First-principles data

Formula  Space group  Method  Remark  Result  measured
CrP4  C2/c  OFR2  -  cell length a 5.181 Å; unit-cell edge length b 10.706 Å; cell parameter along the c axis 5.706 Å; β angle 110.52 deg  a = 5.191, b = 10.76, c = 5.771 Å (on the paper's own axes)
BeBr2  Ibam  AM05  it relaxed far from the starting structure  cell length a 9.152 Å; unit-cell edge length b 15.998 Å; cell parameter along the c axis 5.548 Å  a = 5.569, b = 10.405, c = 5.543 Å (diffraction, on the paper's own axes)
L21 SnZrNi2  -  LAK  -  cell length a 6.359 Å  a = 6.276 Å (diffraction)
rock-salt HfN  Fm-3m  r²SCANh  -  cell length a 4.519 Å  a = 4.525 Å
PbSiO3  P2/c  DFT-PBEsol  -  cell length a 11.202 Å; unit-cell edge length b 7.046 Å; cell parameter along the c axis 12.988 Å; β angle 119.46 deg  a = 11.195, b = 7.037 Å (single crystal, single-crystal X-ray diffraction, on the paper's own axes)
Ba3InS4Cl  I4/mcm  HSEsol  -  cell length a 8.278 Å; cell parameter along the c axis 14.311 Å  a = 8.361, c = 14.381 Å (296 K, diffraction)
C15 Rh2Lu  Fd-3m  SCAN  -  cell length a 7.374 Å  a = 7.422 Å (diffraction)
BaV2O6·H2O  P212121  rVV10  -  cell length a 7.410 Å; unit-cell edge length b 9.049 Å; cell parameter along the c axis 9.791 Å  -
fcc Ca  Fm-3m  vdW-DF3-opt2  -  cell length a 5.440 Å  a = 5.58 Å
hexagonal MnYO3  P6_3cm  PBE+U  -  cell length a 6.223 Å; cell parameter along the c axis 11.519 Å  a = 6.141, c = 11.4 Å (hexagonal)
Ba2GdInSe5  Cmc21  r²SCAN0  -  cell length a 4.294 Å; unit-cell edge length b 19.040 Å; cell parameter along the c axis 13.421 Å  a = 4.269, b = 18.79, c = 13.269 Å (153 K, diffraction, on the paper's own axes)
Ti2SnC MAX phase  P63/mmc  r²SCAN+D4  -  cell length a 3.155 Å; cell parameter along the c axis 13.700 Å  a = 3.16, c = 13.68 Å
PbVO3Cl  Pnma  AM05  -  cell length a 10.419 Å; unit-cell edge length b 5.276 Å; cell parameter along the c axis 7.249 Å  a = 10.022, b = 5.288, c = 7.171 Å (single crystal, 153 K, single-crystal X-ray diffraction, on the paper's own axes)
CdSc2S4  Fd-3m  SCAN  -  cell length a 10.751 Å  a = 10.733 Å (spinel)
IrSb3  Im-3  DFT-PBEsol  -  cell length a 9.277 Å  a = 9.253 Å (skutterudite, 298 K)
C15 LaRh2  Fd-3m  DFT-r2SCAN  -  cell length a 7.661 Å  a = 7.646 Å (C15, X-ray diffraction)
Nb2MgO6  Pbcn  DFT-PBE  -  cell length a 14.331 Å; unit-cell edge length b 5.790 Å; cell parameter along the c axis 5.067 Å  a = 14.188, b = 5.7, c = 5.033 Å (diffraction, on the paper's own axes)
stephanite (Ag5SbS4)  -  BEEF-vdW  -  cell length a 7.907 Å; unit-cell edge length b 12.652 Å; cell parameter along the c axis 9.169 Å  a = 7.873, b = 12.467, c = 8.583 Å (diffraction, on the paper's own axes)
infinite-layer NiLaO2  -  DFT-HSE06  -  cell length a 3.970 Å; cell parameter along the c axis 3.330 Å  a = 3.958, c = 3.363 Å (infinite-layer tetragonal, 300 K, powder XRD)
CrSi  P2_13  r²SCAN+D3  -  cell length a 4.592 Å  a = 4.629 Å (cubic B20, X-ray diffraction)
Ru4LaP12  Im-3  AM05  -  cell length a 8.011 Å  a = 8.06 Å (filled skutterudite, high-pressure synthesis)
witherite (BaCO3)  -  DFT-r2SCAN  -  cell length a 6.396 Å; unit-cell edge length b 5.332 Å; cell parameter along the c axis 8.948 Å  a = 6.428, b = 5.313, c = 8.896 Å (diffraction, on the paper's own axes)
Bi2Pb3S6  Cmcm  revPBE  it relaxed far from the starting structure  cell length a 4.171 Å; unit-cell edge length b 13.835 Å; cell parameter along the c axis 21.111 Å  a = 4.09, b = 13.58, c = 20.51 Å (diffraction, on the paper's own axes)
SmRh2  Fd-3m  revPBE+D3  -  cell length a 7.495 Å  a = 7.54 Å (MgCu2 type, Sm-rich)
Fe5Y3O12  Ia-3d  BLYP  -  cell length a 12.546 Å  a = 12.37 Å (garnet)
AlNdGe  I4_1md  optB88-vdW  -  cell length a 4.270 Å; cell parameter along the c axis 14.712 Å  a = 4.224, c = 14.624 Å (tetragonal LaPtSi type, 4.8 K, single crystal neutron diffraction)
α-TeO2  P41212  PBE0  -  cell length a 4.877 Å; cell parameter along the c axis 7.718 Å  a = 4.808, c = 7.612 Å (diffraction)
perovskite ZrBaS3  -  BLYP  -  cell length a 7.280 Å; unit-cell edge length b 10.177 Å; cell parameter along the c axis 7.150 Å  a = 7.076, b = 9.991, c = 7.027 Å (single crystal, 296 K, single-crystal X-ray diffraction, on the paper's own axes)
half-Heusler HfPdSn  F-43m  LAK  -  cell length a 6.417 Å  a = 6.299 Å (diffraction)
LaAl  Cmcm  revPBE+D3  -  cell length a 9.349 Å; unit-cell edge length b 7.631 Å; cell parameter along the c axis 5.617 Å  -
monoclinic Ni3Ta  -  revPBE  -  cell length a 4.571 Å; unit-cell edge length b 5.155 Å; cell parameter along the c axis 8.700 Å; β angle 100.82 deg  a = 4.532, b = 5.125, c = 8.632 Å (quoted cell, on the paper's own axes)
cubic TiCaO3  -  vdW-DF-cx  -  cell length a 3.848 Å  a = 3.85 Å (cubic perovskite, pseudocubic)